First-principles data

[RPBE] Pb2ZrTiO6 (R3m): volume = 14.3 Å³/atom
[RPBE] hexagonal manganese antimonide, spins alternating (0001) planes: volume = 21.1 Å³/atom; vs expt.: MnSb (P63/mmc): volume = 21.42 Å³/atom (diffraction)
[PET-OMat-S (machine-learned potential)] trigonal Hf4BNS2 (P-3m1): volume = 15.2 Å³/atom
[rigid-ion Morse (force field)] cassiterite (tin dioxide), +2% biaxial strain in the (001) plane: volume = 12.3 Å³/atom; vs expt.: unstrained SnO2 (P42/mnm): volume = 11.92 Å³/atom (diffraction)
[PET-OMAD-S (machine-learned potential)] Lu2Si2O7 (C2/m): volume = 12.7 Å³/atom; vs expt.: volume = 12.51 Å³/atom (293 K, diffraction)
[GGA-PBEsol] tetragonal CaMgTi2O6 (I-42m): volume = 10.6 Å³/atom
[GGA-PBE] tetragonal MnPt2Ni9 (P4/mmm): volume = 12.0 Å³/atom
[GGA-PBEsol] InAl5P2As4 (Pmm2): volume = 22.9 Å³/atom